Calculations on Y4Rh4PbSi3 (space group I4mm) with DFT (PBEsol) yield a lowest optical phonon at the zone centre (negative if imaginary) of 76.86 cm⁻¹. Calculations on W₂S₃O₃ (space group C2/m) with r2SCAN meta-GGA yield a mean distance from O to its nearest neighbour of 1.901 Å and a mean distance from S to its nearest neighbour of 2.183 Å. With DSH, we obtain for NbSe₂H (space group R3m) a computed smallest direct gap of 2.539 eV. Calculations on L21 AlCu₂Ti (uniaxial [110] strain of -3%) with vdW-DF2 yield a density of states within about 0.2 eV of the Fermi level of 0.473 states/eV per atom, a mean Fermi velocity of 4.400 10⁵ m/s, an energy relative to the unstrained cell of 4.138 meV/atom and a uniaxial stress, positive in tension of -3.252 GPa. Calculations on Hf2SiAs3 (space group P-4m2) with SCAN yield a formation energy of -0.77 eV per atom. With PET-OMat-S (machine-learned potential), we obtain for Sn₂Ge₃SSe₄ (space group R3m) a lowest optical phonon at the zone centre (negative if imaginary) of 34.09 cm⁻¹. With r2SCAN meta-GGA, we obtain for AgMgSr₄ (space group P4/mmm) (cell parameters taken from Ca₄MgAg) a resistivity from phonons at 300 K (in the basal plane) of 28.94 μΩ cm, a resistivity from phonons at 300 K (along c) of 31.37 μΩ cm, an electron-phonon coupling constant λ of 0.354 and an electrons' mean free path at 300 K of 6.262 nm. Calculations on HfO2 (space group Pca21) (-2% biaxial strain in the (100) plane) with DFT (PBEsol) yield a volume of 10.7 Å³ per atom. Experimentally, unstrained HfO2 (P21/c) has a volume of 11.53 Å³/atom (diffraction). With r2SCAN meta-GGA, we obtain for CuNiScMg (space group F4̄3m) a lattice constant a of 6.257 Å, a density of 5.192 g/cm³ and a mean distance to the nearest neighbour of 2.709 Å. Calculations on HfSiC₂ (space group P6₃mc) with r2SCAN+rVV10 yield an electron effective mass of 0.34 electron masses. Calculations on ordered Mg₀.₇₅Cd₀.₁₂₅Zn₀.₁₂₅ (space group I4/mmm) with HSE06 hybrid DFT yield a computed band gap of 0.00 eV. With r2SCAN+rVV10, we obtain for NiRhSb (space group P4/nmm) a volume of 15.1 Å³ per atom.